DFT results

With r²SCAN+U, we obtain for orthorhombic RbBaMnO4 (Pnma) a cell volume per atom of 17.1 Å³/atom.
With r2SCAN, we obtain for the (0001) rhombohedral CaGdO2 surface (R-3m) a surface energy of 1.10 J/m².
With r²SCAN+rVV10, we obtain for tetragonal Na5CoO2Se (P4/mmm) a magnetic moment per atom of 0.00 μ_B/atom.
Calculations on Hf3C2N (Immm) with r²SCAN, from the Fermi surface yield a direction-averaged plasma frequency of 5.78 eV.
Calculations on orthorhombic HfSbTe (Immm) (temperature: 300, mass of: Te, mass: 19.0) with Boltzmann equation in the hybrid HSE06, with Te's mass set to 19 yield a mean relative phonon linewidth at 300 K (BTE, HSE06, one element's mass changed) of 0.53 %, a relative coherence contribution to the lattice thermal conductivity at 300 K (BTE, HSE06, mass of one element modified) of 0.45 %, a four-phonon scattering fraction for heat-carrying phonons at 300 K (BTE, HSE06, one element's mass changed) of 7.2 % and a phonon mean free path at 50% cumulative lattice thermal conductivity at 300 K (BTE, HSE06, one element's mass changed) of 69.7 nm.
With r2SCAN, we obtain for orthorhombic W2FeB2 (Immm) a rigidity modulus of 200 GPa and an elastic modulus of 495 GPa.
Calculations on tetragonal Mg2ZnN2 (I4/mmm) with HSE06 yield a cell volume per atom of 11.9 Å³/atom.
With r2SCAN, we obtain for ordered inverse spinel zinc orthotitanate a magnetic moment per atom of 0.00 μ_B/atom.
Calculations on tetragonal CZTS (I-4) with r2SCAN yield a lattice contribution to the thermal conductivity along a at 300 K (Boltzmann transport, r2SCAN functional) of 9.29 W/(m K), a phonon thermal conductivity along b at 300 K from r²SCAN Boltzmann transport calculations of 9.29 W/(m K), a κ_L along c at 300 K (r2SCAN-BTE) of 9.56 W/(m K), a thermal-conductivity-weighted median phonon mean free path at 300 K from r2SCAN BTE calculations of 204.2 nm, a Tr(κ_L)/3 of the isotopically pure material at 300 K (BTE, r2SCAN functional) of 9.48 W/(m K) and a four-phonon contribution to the total scattering rate of heat-carrying phonons at 300 K (BTE, r2SCAN) of 17.6 %. In experiments on it, the thermal conductivity is 4.72 W/(m K) (300 K) and the thermal conductivity is 5.1 W/(m K) (single crystal, 295 K, 3-omega method).
With r²SCAN+rVV10, we obtain for the (102) triclinic Bi2AlSe2BrCl4 surface (P-1) (remark: may be polar) a surface energy of 0.31 J/m².
Calculations on hexagonal YZnSn (P63/mmc) with r²SCAN+rVV10 yield an ω_p,a of 2.52 eV, a plasma frequency along the b axis of 2.52 eV, a c-axis plasma frequency of 1.74 eV and a largest principal value of the plasma frequency tensor of 2.52 eV.
Calculations on rhombohedral MgNi4O8 (R-3m) (gap: HSE06, wavelength: 589, thickness: 500) with r²SCAN+U with independent particles and HSE06's gap yield an α(589 nm) of 0.01 per μm, a theoretical maximum solar cell efficiency for a film 500 nm thick of 9.6 % and an ion-clamped dielectric constant within the independent-particle approximation (IPA) of 6.59.
With r2SCAN, we obtain for monoclinic CsTe4 (P21/c) a mean sound velocity (Debye average) of 1.26 km s⁻¹, a fastest elastic wave speed in any crystal direction of 2.52 km s⁻¹, a lowest elastic wave velocity along any direction of 0.77 km s⁻¹, a characteristic acoustic impedance of the polycrystalline material of 10.6 MRayl and a Cahill's glass limit of the phonon thermal conductivity at 300 K of 0.20 W/(m K).
With TASK, we obtain for monoclinic Cu2SiSe3 (Cc) a calculated TASK band gap indirectness (E_dir − E_g) of 0.00 eV.
Calculations on monoclinic strontium chromate with r2SCAN yield a ΔE_f of -2.56 eV per atom. Measurements on it find a formation enthalpy of -1435 kJ/mol, or -2.479 eV/atom (monoclinic).
With r²SCAN+U, we obtain for Ba2NiWO6 (Fm-3m) a calculated density of 7.70 g/cc and a decomposition energy (negative if stable) of -31 meV atom⁻¹.
With r2SCAN, we obtain for orthorhombic MnNi5 (Cmmm) a bulk modulus B_0 of 197 GPa.
With r2SCAN, we obtain for the (210) surface of Mn2Co4NiSiB2 (P4/mbm) a surface energy of 2.55 J/m².
With r2SCAN, we obtain for trigonal MgTa3Fe8 (P3m1) a bulk modulus B_0 of 160 GPa.
Calculations on orthorhombic SrMg5Al2 (Immm) with r2SCAN yield a ΔE_f of -0.09 eV per atom.
Calculations on orthorhombic germanium telluride (Pnma) with r²SCAN+rVV10 yield a bulk modulus B_0 of 25 GPa. Experimentally, GeTe (R3m) has a bulk modulus of 35 GPa (synchrotron powder XRD in a diamond anvil cell).
Calculations on the (110) surface of CsIOF4 (Pnma) with r²SCAN+rVV10 yield a surface energy of 0.22 J/m².
Calculations on tetragonal TmBi2O4Cl (P4/mmm) with r²SCAN+rVV10 (remark: 4f moments left out) yield a magnetic moment per atom of 0.00 μ_B/atom.
Calculations on Zn2PbSiAs4 (I-4) (temperature: 900, bands: hse06, carriers: holes, doping: 19) with AMSET without the carriers' screening of phonons (r²SCAN's bands fitted to HSE06's, with spin-orbit coupling) yield a S (AMSET, p = 10¹⁹ cm⁻³, T = 900 K) of 395 μV K⁻¹, a maximum p-type power factor at 900 K from AMSET of 56.0 μW/(cm K²), a p-type PF_max (AMSET, best axis, 900 K) of 56.9 μW/(cm K²), an AMSET peak σS² along the most favorable axis divided by σS² along the least favorable axis at equal p-type doping and 900 K of 1.0 and a dimensionless figure of merit at 900 K, optimized over hole concentration, for an assumed phonon thermal conductivity of 1.74.
Calculations on Sr4Nb2O9 (P63/m) with r²SCANh yield an ε(0) of 17.0.
Calculations on the (112) surface of CaAu2 (Imma) with r²SCAN+rVV10 yield a surface energy of 1.03 J/m².
Calculations on cubic Zn2Ge3O8 (P4332) with r2SCAN yield a magnetic moment per atom of 0.00 μ_B/atom.
Calculations on CrV2Te4 (C2/m) with r2SCAN yield a bulk modulus B_0 of 57 GPa.
With r²SCAN+rVV10, we obtain for the (310) tetragonal Y5SiTe4 surface (I4/m) a surface energy of 0.69 J/m².
Calculations on triclinic Cu2ZnSiTe2Se2 (P1) with r2SCAN yield a magnetic moment per atom of 0.00 μ_B/atom.
With r²SCAN+rVV10, we obtain for tetragonal Al2BiAs (P-4m2) a bulk modulus B_0 of 59 GPa.
With r²SCAN, Reuss's bound at 300 K, we obtain for Sc2InAl2 (Cmmm) a r2SCAN Reuss-averaged bulk modulus at 300 K of 77.4 GPa.